formula  symmetry  system  theory  volume [Å3/atom]  observed
Cd2SSe  Cm  -  PET-OMAD-S (machine-learned potential)  26.4  -
InScAsI  P-6m2  -  rev-vdW-DF2  32.3  -
rock salt strontium monotelluride  Fm-3m  uniaxial [111] strain of -1%  PBE  37.8  -
Pb2Sn4S3Se3  Pm  -1.5% uniaxial strain along [001]  LDA  24.7  -
Nb2WRuO8  Cmm2  +2% equibiaxial strain in (001)  PBE  11.8  -
L12 yttrium trialuminide  Pm-3m  -  LDA  18.2  -
WPCl  P-6m2  -  PBE+D3(BJ)  16.9  -
NbWS4  Cm  uniaxial [001] strain of +0.8%  GFN1-xTB (tight binding)  16.4  -
Ni  Fm-3m  -  SCAN  10.4  volume = 10.94 Å³/atom (293 K, diffraction)
CoNi3Si8  Pmmm  +0.75% equibiaxial strain in (001)  PBEsol  12.9  -
Mo4SSe7  Cm  uniaxial [010] strain of +1.6%  PET-OMat-S+D3(BJ) (machine-learned potential)  19.6  -
Ba2CaWS6  I4/m  -1% biaxial strain in the (001) plane  PBE  25.1  -